{"compound": "cobalt(II) titanate", "space_group": "R-3, no. 148", "method": "r²SCAN+D3", "lattice parameter a [Å]": 5.039, "unit-cell parameter c [Å]": 13.774, "expt.": "a = 5.066, c = 13.918 Å (ilmenite type, 298 K, X-ray diffraction)"}
{"compound": "B2 NiGa", "space_group": "Pm-3m", "method": "HSE", "E_f [eV/atom]": -0.44, "expt.": "formation enthalpy -89.7 kJ/mol, or -0.465 eV per atom (give or take 0.02, by high-temperature direct synthesis calorimetry)"}
{"compound": "BaV2O6·H2O", "space_group": "P2_12_12_1, no. 19", "method": "GGA-PBE", "bulk modulus B_0 [GPa]": 23}
{"compound": "AlVTe2O8", "space_group": "P2_1/c, no. 14", "method": "PBE0", "theoretical energy band gap [eV]": 5.05, "expt.": "band gap 2.9 eV (UV-vis diffuse reflectance)"}
{"compound": "KAsSe2", "space_group": "Cc, no. 9", "method": "r²SCAN+D4", "lattice parameter a [Å]": 7.766, "cell length b [Å]": 10.553, "unit-cell parameter c [Å]": 12.707, "lattice parameter β [°]": 108.53}
{"compound": "layered LiVO2", "space_group": "R-3m, no. 166", "method": "GGA-PBE", "remark": "in its own antiferromagnetic order", "magnetic moment per atom [μB per atom]": 0.00}
{"compound": "lithium zinc phosphide", "space_group": "F-43m, no. 216", "method": "vdW-DF3-opt2", "cell volume per atom [Å^3/atom]": 15.5, "expt.": "volume 16.08 Å³/atom (diffraction)"}
{"compound": "silver orthoperiodate", "space_group": "R-3c, no. 167", "system": "r2SCAN-optimized structure", "method": "PBEsol-1/2", "theoretical minimum direct band gap [eV]": 1.04, "expt.": "band gap 1.4 eV (optical)"}
{"compound": "sodium aluminum fluoride", "space_group": "P2_1/c, no. 14", "method": "PBE+D3", "cell volume per atom [Å^3/atom]": 11.9, "expt.": "volume 11.79 Å³/atom (295 K, diffraction)"}
{"compound": "RbSc(SeO3)2", "space_group": "P63mc", "method": "r²SCAN+D3", "cell volume per atom [Å^3/atom]": 16.3, "expt.": "volume 16.57 Å³/atom (298 K, diffraction)"}
{"compound": "TlTaS3", "space_group": "Pnma, no. 62", "method": "HSE", "theoretical minimum direct band gap [eV]": 1.25, "expt.": "optical gap 0.78 eV (at an unstated temperature)"}
{"compound": "cubic rubidium hexaiodotellurate", "method": "HSE06+D3", "theoretical energy band gap [eV]": 1.62, "expt.": "Rb2TeI6 (P4/mnc): optical gap 1.43 eV (optical)"}
{"compound": "EuIr2Si2", "space_group": "I4/mmm, no. 139", "method": "GGA-PBE", "sound velocity, longitudinal [km/s]": 4.86, "transverse sound velocity v_t [km/s]": 2.93, "Debye temperature [K]": 371, "expt.": "Debye temperature 270 K (single crystal, calorimetric, low-temperature specific heat)"}
{"compound": "zinc tungstate", "space_group": "P2/c, no. 13", "method": "PBE0", "remark": "without LO-TO splitting", "highest Γ-point phonon frequency [cm⁻¹]": 929, "expt.": "highest zone-centre phonon 908 cm⁻¹ (wolframite, monoclinic, powder, 300 K, Raman scattering)"}
{"compound": "NaSi3BO8", "space_group": "P-1, no. 2", "system": "r2SCAN-optimized structure", "method": "AFQMC, under hydrostatic pressure", "remark": "in a supercell of 26 atoms, carried to the infinite crystal by the RPA", "bulk modulus B_0 [GPa]": 65, "expt.": "bulk modulus 68.7 GPa (triclinic feldspar, B ordered in T1o, high-pressure powder X-ray diffraction)"}
{"compound": "α-ThSi2-type lanthanum disilicide", "method": "BLYP", "cell volume per atom [Å^3/atom]": 23.3}
{"compound": "Rb(H2SeO3)(HSeO3)", "space_group": "P2_12_12_1, no. 19", "system": "r2SCAN-optimized structure", "method": "DD-RSH-CAM with spin-orbit coupling", "theoretical energy band gap [eV]": 7.92, "expt.": "optical gap 4.84 eV (single crystal, 293 K, optical absorption edge)"}
{"compound": "monoclinic molybdenum dioxide", "space_group": "P2_1/c, no. 14", "method": "r²SCANh", "E_f [eV/atom]": -2.08, "expt.": "formation enthalpy -587.9 kJ/mol (298 K, Kubaschewski thermochemical tables)"}
{"compound": "ilmenite nickel(II) titanate", "method": "GGA-PBEsol", "remark": "the highest polar mode's", "transverse optical phonon frequency at the Γ point [cm⁻¹]": 634}
{"compound": "tetragonal spinel zinc manganite", "method": "B3LYP", "remark": "the highest polar mode's", "transverse optical phonon frequency at the Γ point [cm⁻¹]": 602}
{"compound": "rock-salt SrSe", "space_group": "Fm-3m", "system": "on the r2SCAN+rVV10 structure", "method": "RPA", "bulk modulus B_0 [GPa]": 48, "expt.": "bulk modulus 43 GPa (NaCl type, mean cation polyhedral modulus, equals crystal's by symmetry)"}
{"compound": "tetragonal silver indium selenide", "method": "SCAN", "cell volume per atom [Å^3/atom]": 27.8, "expt.": "volume 27.27 Å³/atom (diffraction)"}
{"compound": "GdRh2", "space_group": "Fd-3m, no. 227", "method": "PBE0", "magnetic moment per atom [μB per atom]": 2.33, "expt.": "saturation moment per atom 2.27 μB (cubic Laves)"}
{"compound": "defect stannite HgIn2Te4", "method": "r²SCAN+rVV10", "c33 [GPa]": 40.7, "c44 [GPa]": 19.4, "c66 [GPa]": 26.0, "expt.": "C33 44.7 GPa (defect stannite, single crystal, ultrasonic pulse superposition), C44 21.4 GPa (defect stannite, single crystal, 77 K or room temperature, ultrasonic pulse superposition), C66 24.1 GPa (defect stannite, single crystal, ultrasonic pulse superposition)"}
{"compound": "zircon-type lutetium phosphate", "method": "AM05, Reuss's bound, as under hydrostatic pressure", "bulk modulus B_0 [GPa]": 143, "expt.": "bulk modulus 169.3 GPa (Hill average of elastic constants measured by Brillouin scattering)"}
{"compound": "manganese orthosilicate olivine", "method": "BEEF-vdW", "theoretical minimum direct band gap [eV]": 1.94}
{"compound": "B2 LaAg", "method": "r²SCAN", "lattice parameter a [Å]": 3.817, "expt.": "a = 3.815 Å (295 K)"}
{"compound": "CrB-type PrNi", "method": "B3LYP", "E_f [eV/atom]": -0.42, "expt.": "formation enthalpy -56.2 kJ/mol (by direct synthesis calorimetry)"}
{"compound": "Ba4B11O20F", "space_group": "Cmc21", "method": "vdW-DF3-opt2", "E_f [eV/atom]": -2.86}
{"compound": "MgTe2O5", "space_group": "Pbcn", "method": "RPBE", "cell volume per atom [Å^3/atom]": 16.0, "expt.": "volume 14.44 Å³/atom (295 K, diffraction)"}
{"compound": "copper iron sulfide", "space_group": "I-42d, no. 122", "method": "PBE+U", "magnetic moment per atom [μB per atom]": 0.75}
{"compound": "cadmium oxide", "space_group": "Fm-3m, no. 225", "method": "MS2", "lattice parameter a [Å]": 4.695, "expt.": "a = 4.695 Å (298 K)"}